## K2SSb2SeTe2 in P1
r2SCAN results
remark: without LO-TO splitting
highest Γ-point phonon frequency: 329 cm^-1

## Al2NP in Pmc21
PBEsol results
remark: without LO-TO splitting
highest Γ-point phonon frequency: 664 cm^-1

## Al2As3Ga2Sb in Pmm2, -0.75% biaxial strain in the (001) plane
MACE-MPA-0+D3(BJ) (machine-learned potential) results
remark: without LO-TO splitting
highest Γ-point phonon frequency: 349 cm^-1

## CrTi4 in I4/m
r2SCAN results
remark: without LO-TO splitting
highest Γ-point phonon frequency: 275 cm^-1

## wurtzite InSb in P63mc
SevenNet-0 (machine-learned potential) results
remark: without LO-TO splitting
highest Γ-point phonon frequency: 154 cm^-1
measured: InSb (F-43m): highest zone-centre phonon 179.5 cm⁻¹ (300 K, THz-TDS and far-FTIR reflectivity)

## CdZn3Pb2O8 in R-3m
r2SCAN results
remark: without LO-TO splitting
highest Γ-point phonon frequency: 604 cm^-1

## Ba2O3Sc in Immm, +1.5% uniaxial strain along [001]
PBEsol results
remark: without LO-TO splitting
highest Γ-point phonon frequency: 456 cm^-1

## HfPd2Zr3 in P4mm
PBEsol results
remark: without LO-TO splitting
highest Γ-point phonon frequency: 223 cm^-1

## 2H-WSe2 in P63/mmc, +2.25% shear strain between [1-100] and [11-20]
SevenNet-l3i5+D3(BJ) (machine-learned potential) results
remark: without LO-TO splitting
highest Γ-point phonon frequency: 311 cm^-1
measured: unstrained WSe2 (P63/mmc): highest zone-centre phonon 310 cm⁻¹ (resonant Raman scattering)

## InAl2P3 in I-4m2, at 2 GPa
r2SCAN results
remark: without LO-TO splitting
highest Γ-point phonon frequency: 449 cm^-1

## LuNi2Si2 in I4/mmm, +1% uniaxial strain along [100]
PET-OMat-S (machine-learned potential) results
remark: without LO-TO splitting
highest Γ-point phonon frequency: 436 cm^-1

## AsIn6P4Sb in Cm, -1.5% biaxial strain in the (010) plane
r2SCAN results
remark: without LO-TO splitting
highest Γ-point phonon frequency: 331 cm^-1

## As4CdMgPb2 in I-4, on the lattice of MgCdPb2P4
r2SCAN results
remark: without LO-TO splitting
highest Γ-point phonon frequency: 338 cm^-1

## AuBSe2 in I-42d
MACE-MPA-0 (machine-learned potential) results
remark: without LO-TO splitting
highest Γ-point phonon frequency: 453 cm^-1

## BaY2S3 in P-3m1
SevenNet-l3i5 (machine-learned potential) results
remark: without LO-TO splitting
highest Γ-point phonon frequency: 269 cm^-1

## AgCu5 in P4/mmm, +1.5% uniaxial strain along [110]
EAM (force field) results
remark: without LO-TO splitting
highest Γ-point phonon frequency: 253 cm^-1

## C3Mo2Ti2 in C2/m, +2.25% biaxial strain in the (001) plane
r2SCAN results
remark: without LO-TO splitting
highest Γ-point phonon frequency: 718 cm^-1

## 1T-SnSe2 in P-3m1, +1.5% uniaxial strain along [11-20]
r²SCAN+D3(BJ) results
remark: without LO-TO splitting
highest Γ-point phonon frequency: 248 cm^-1

## CoIn2Zr6 in P-62m
PBEsol results
remark: without LO-TO splitting
highest Γ-point phonon frequency: 208 cm^-1

## NiSn4 in I4/mmm, +2.4% biaxial strain in the (001) plane
r2SCAN results
remark: without LO-TO splitting
highest Γ-point phonon frequency: 162 cm^-1

## InGaS2 in R3m
HSE06+D3(BJ) results
remark: without LO-TO splitting
highest Γ-point phonon frequency: 350 cm^-1

## HKRb2Te in P4/mmm, +3% uniaxial strain along [100]
r²SCAN+D3(BJ)-ATM results
remark: without LO-TO splitting
highest Γ-point phonon frequency: 733 cm^-1

## AlAsGa2Sb2 in Imm2, on the lattice of Ga2AlPSb2
PBEsol results
remark: without LO-TO splitting
highest Γ-point phonon frequency: 342 cm^-1

## V3Se2 in I4/mmm, on the lattice of V3S2
rVV10 results
remark: without LO-TO splitting
highest Γ-point phonon frequency: 370 cm^-1

## CuKLi4O2Se in P4/mmm
MACE-MPA-0 (machine-learned potential) results
remark: without LO-TO splitting
highest Γ-point phonon frequency: 669 cm^-1

## Ag2CaGeS4 in I222, +1.5% uniaxial strain along [100]
LDA results
remark: doubtful: differences from other cells or methods may come from unequal k-meshes, smearings or other settings; without LO-TO splitting
highest Γ-point phonon frequency: 389 cm^-1

## CdO6PtSn2 in Cmmm, -1.5% uniaxial strain along [001]
PBEsol results
remark: without LO-TO splitting
highest Γ-point phonon frequency: 707 cm^-1

## Ca3MgAg2 in P4/mmm
PBEsol results
remark: without LO-TO splitting
highest Γ-point phonon frequency: 198 cm^-1

## NbVB8 in C2/m, at 12 GPa
r2SCAN results
remark: without LO-TO splitting
highest Γ-point phonon frequency: 934 cm^-1

## MgSnTa2 in P4/mmm
optB86b-vdW results
remark: without LO-TO splitting
highest Γ-point phonon frequency: 302 cm^-1

## Mo2RhTa3 in P4/mmm
PET-OMAD-S (machine-learned potential) results
remark: without LO-TO splitting
highest Γ-point phonon frequency: 244 cm^-1

## HgPb6STe6 in R3m
r2SCAN results
remark: without LO-TO splitting
highest Γ-point phonon frequency: 186 cm^-1